How well do first-principles methods describe GdCo5 (P6/mmm)?

Net moment
- calculated, LAK: 2.548 μB/atom
- calculated, PBEsol: 2.304 μB/atom
- calculated, SCAN: 2.483 μB/atom
- calculated, r²SCAN: 0.123 μB/atom
- calculated, WC: 2.339 μB/atom
- calculated, LDA: 2.402 μB/atom
- calculated, PBE: 2.337 μB/atom
- measured: 0.217 μB (saturation moment per atom, CaCu5 type, 1.4 K)
- measured: 0.267 μB (saturation moment per atom, CaCu5 type)
- measured: 0.2667 μB (saturation moment per atom, low-temperature magnetization)

Density
- calculated, r²SCAN: 9.02 g/cm³
- calculated, PBE: 9.018 g/cm³
- calculated, PBEsol: 9.482 g/cm³
- measured: 8.86 g/cm³
- measured: 8.828 g/cm³ (CaCu5 type, X-ray density)

Lattice constant a
- calculated, PBE: 4.93 Å
- calculated, PBEsol: 4.836 Å
- measured: 4.98 Å (CaCu5 type)

Volume
- calculated, SevenNet-0 (machine-learned potential): 13.95 Å³/atom
- calculated, PET-OMat-S (machine-learned potential): 13.87 Å³/atom
- calculated, MACE-MPA-0 (machine-learned potential): 13.91 Å³/atom
- calculated, PBEsol: 13.19 Å³/atom
- calculated, r²SCAN: 13.86 Å³/atom
- calculated, PBE: 13.87 Å³/atom
- measured: 14.16 Å³/atom (diffraction)

Lattice constant c
- calculated, PBE: 3.954 Å
- calculated, PBEsol: 3.907 Å
- measured: 3.972 Å (CaCu5 type)
- measured: 3.971 Å
- measured: 3.97 Å (hexagonal)